Calculated properties

formula & symmetry & case & lab value & functional & remark & formation energy [eV per atom] \\
\hline
tetragonal ScBa₂BiO₆ & #123 & - & - & RPBE & - & -2.3 \\
orthorhombic BiTaO₄ & #65 & relaxed from Cmmm & - & PBE & doubtful: it includes the strain energy of another functional's geometry & -2.1 \\
RuCo2PtSi8 & P4/mmm & - & - & RPBE & - & -0.3 \\
trigonal Ni₃CoAl₆ & #156 & - & - & PBEsol & - & -0.6 \\
delta-TiCu & - & - & TiCu (P4/nmm): formation enthalpy = -19.2 kJ/mol (powder, high-temperature calorimetry) & PBE & doubtful: it includes the strain energy of another functional's geometry & 0.0 \\
Sn3Ge3P8 & R-3m & - & - & MACE-MPA-0 (machine-learned potential) & - & 0.2 \\
BiAsO4 & Cmmm & - & BiAsO4 (phase not stated): formation enthalpy = -795.21 kJ/mol (298.15 K) & PBEsol & doubtful: it includes the strain energy of another functional's geometry & -1.0 \\
monoclinic Sn₃Cd₃SeS₂Te₃ & #8 & - & - & rVV10 & - & -0.4 \\
rhombohedral Sb₂Te₂S & #160 & - & - & PBE+D3(BJ) & - & -0.2 \\
Zr3Tl & Pm-3n & - & - & PBEsol & - & -0.2 \\
rhombohedral In₂GaAlO₆ & #146 & - & - & rSCAN & doubtful: it includes the strain energy of another functional's geometry & -2.2 \\
trigonal ZrSi₅Ge₆ & #156 & - & - & PBEsol & - & 0.1 \\
hexagonal WPtGe & #189 & - & - & PBE & - & 0.1 \\
trigonal Al₄In₇GaN₁₂ & #156 & - & - & PBEsol & - & -0.4 \\
MnPtGe & P63/mmc & - & - & r2SCAN & doubtful: it includes the strain energy of another functional's geometry & -0.5 \\
orthorhombic TiTaSi₄ & #22 & - & - & PBE+SOC & doubtful: it includes the strain energy of another functional's geometry & -0.5 \\
PdSe2 & Pa-3 & - & - & LAK & doubtful: it includes the strain energy of another functional's geometry & -0.2 \\
Sn4SSe3 & Pm & - & - & LDA & doubtful: it includes the strain energy of another functional's geometry & -0.4 \\
δ-Al₃Ni₂ & #164 & - & formation enthalpy = -67.5 kcal/mol (298 K) & r2SCAN & doubtful: it includes the strain energy of another functional's geometry & -0.6 \\
trigonal Ni₄AlAs₃ & #164 & P3̄m1 chemical order, 25% hetero-pairs & - & PBE & doubtful: it includes the strain energy of another functional's geometry & -0.3 \\
In4GaAl2P7 & R3m & - & - & LDA & - & -0.3 \\
trigonal Ga₃NP₂ & #156 & - & - & PET-MAD-S 1.6 (machine-learned potential) & - & -0.3 \\
rock-salt BaTe & #225 & - & formation enthalpy = -269.6 kJ/mol & r2SCAN & - & -2.1 \\
tetragonal ZnGeSi₂N₄ & #82 & - & - & MACE-MPA-0 (machine-learned potential) & - & -0.5 \\
orthorhombic CoAgCu & #44 & - & - & PBEsol & - & 0.4 \\
orthorhombic Hg₂TeS & #69 & - & - & r2SCAN & doubtful & 0.1 \\
trigonal Y₃Sc₂BN₆ & #156 & - & - & PBEsol & doubtful: it includes the strain energy of another functional's geometry & -1.3 \\
tetragonal Ni₂AlSe₂ & #139 & - & - & PBE & - & -0.1 \\
rhombohedral Ga₂Se₃ & #166 & - & Ga2Se3 (cubic, F-43m): formation enthalpy = -408.8 kJ/mol (298 K) & vdW-DF-C09 & - & -0.5 \\
tetragonal SrMo₂Cr₂O₉ & #139 & - & - & PBE+U & - & -2.2 \\
hexagonal NbReS₄ & #187 & - & - & PBE & doubtful: it includes the strain energy of another functional's geometry & -0.7 \\
cubic Sc₂CdSe₄ & #227 & - & - & PBEsol & - & -1.4 \\